compound	symmetry	system	functional	V/N [Å3/atom]	experiment
CaZn2	P6/mmm	-	r2SCAN meta-GGA	21.6	-
HfWO5	Pmn21	under biaxial strain of -0.5% in the (010) plane	DFT (PBEsol)	14.0	-
HgInGaSe4	Aem2	at 1 gigapascals	MACE-MPA-0 (machine-learned potential)	28.0	-
Hf3Co4Ni2Si6	F222	-	DFT (PBEsol)	13.1	-
rhombohedral LaAlO3	R-3c	at 2 GPa	DFT-LDA	10.5	LaAlO3 (R-3c) at ambient pressure: volume 10.85 Å³/atom (diffraction)
alumina	R-3	under biaxial strain of -4.5% in the (0001) plane	DFT (PBEsol)	8.5	unstrained Al2O3 (R-3c): volume 8.50 Å³/atom (diffraction)
ZrVSiGe	Pmm2	at 5 gigapascals	PET-MAD-S 1.6 (machine-learned potential)	15.7	-
W4S3Se5	Cm	-	PET-OMat-S+D3(BJ) (machine-learned potential)	19.1	-
SnCdO2	P21/m	-	SevenNet-l3i5+D3(BJ) (machine-learned potential)	16.7	-
MgLa2BiO6	R-3	at 4 gigapascals	PET-MAD-S 1.6 (machine-learned potential)	13.5	-
AuAlO2	R-3m	-	SevenNet-0 (machine-learned potential)	11.5	-
Ta2Se8I	I422	-	DFT (PBE)	28.1	-